Calculated properties

ordered In0.75Ga0.25Se [P3m1, no. 156] by r2SCAN -> B0 19 GPa
Ga4Ge3O12 [C2/m] by r2SCAN -> ΔEf -1.95 eV atom⁻¹
HgZnGa4O8 [F-43m] by r2SCAN -> net magnetic moment μ 0.00 μB/atom
Zr11Sn2Te3 [F222], (010) surface by r2SCAN+rVV10 -> work function 3.22 eV
orthorhombic GeSe by HSE06 with spin-orbit coupling where it matters, at 300 K -> electron density-of-states effective mass (HSE06) 0.74 m_e
NaBaP [P-62m, no. 189] by r2SCAN+rVV10 -> mean atomic volume 28.1 Å³ per atom; vs measured: volume 28.37 Å³/atom (diffraction)
LiMgGa10O16 [C222_1, no. 20], wavelength: 633, thickness: 10 by PBEsol -> CIELAB a* -4, b* (yellowness/blueness) -8, C* 9, solar absorptance of a flat surface 74 %, visible light transmittance of a film 10 nm thick 97 %, bandwidth of hyperbolic dispersion 0.00 eV
ordered MgIn2Se1.5S2.5 [Cm, no. 8] by r2SCAN+rVV10 -> G 25 GPa, modulus of elasticity 67 GPa
MgIn4Se7 [P2_1, no. 4] by HSEsol -> ΔEf -0.76 eV atom⁻¹
LaCrO3 [Pnma, no. 62] by r2SCAN -> max. atomic moment 2.33 Bohr magnetons, magnetisation μ0M 0.00 T, magnetic energy difference ΔE = E_other − EFM (lowest-energy other order) -80 meV per magnetic atom; vs measured: ordered moment 2.45 μB (for Cr, 4.2 K)
Sr2CaGe2N2 [P2_1/m, no. 11] by r2SCAN -> net magnetic moment μ 0.00 μB/atom
half-Heusler LiInSi, (111) surface by r2SCAN+rVV10 (remark: may be polar) -> surface energy γ 0.91 J/m^2
RhTe2 [R-3m] by r2SCAN -> bandwidth of hyperbolic dispersion 0.00 eV, C* 3, L* colour parameter 73, CIELAB a* -1, b* (yellowness/blueness) -2, lowest principal plasma energy 2.60 eV
Pb2V3O9 [P-3m1] by r2SCAN -> mean atomic volume 11.7 Å³ per atom; vs measured: Pb2V3O9 (P1): volume 13.55 Å³/atom (293 K, diffraction)
NiSi(BO3)2 [R-3, no. 148] by r2SCAN+U -> calculated minimum direct energy gap 4.63 eV
In8Sn2O15 [C2/c, no. 15], wavelength: 633, thickness: 10 by r2SCAN -> CIELAB a* -2, b* (yellowness/blueness) -20, C* 20, solar absorptance of a flat surface 63 %, visible light transmittance of a film 10 nm thick 97 %, bandwidth of hyperbolic dispersion 0.00 eV
FeNi2Pt [P4/mmm] by r2SCAN -> density 12.49 g cm⁻³, energy above the convex hull of competing phases -21 meV/atom, atomization energy per atom 5.14 eV atom⁻¹, DOS at the Fermi level 0.54 per eV per atom
Mg2RhSb [Fm-3m] by r2SCAN -> ΔEf -0.22 eV atom⁻¹
RuC2O2F2 [Cmce, no. 64] by BSE on r2SCAN -> linear dichroism at the O 1s absorption edge 10.23 Mb, Bethe-Salpeter exciton binding energy Eb of the first O 1s absorption peak 3.8 eV
Dy2IrAg [Fm-3m], (110) surface by r2SCAN -> work function 3.44 eV
Be6Si5O12 [I-43m] by HSE06 -> calculated energy gap 6.14 eV
SiS2F12 [R-3] by HSE06+D3 -> calculated minimum direct energy gap 7.47 eV, density 2.55 g cm⁻³, energy above the convex hull of competing phases 37 meV/atom
YCo2Si2 [I4/mmm, no. 139], (105) surface, spin-unpolarized by PBEsol -> surface energy γ 2.11 J/m^2
ZnAlBiTe [P3m1] by HSE06 -> calculated energy gap 1.05 eV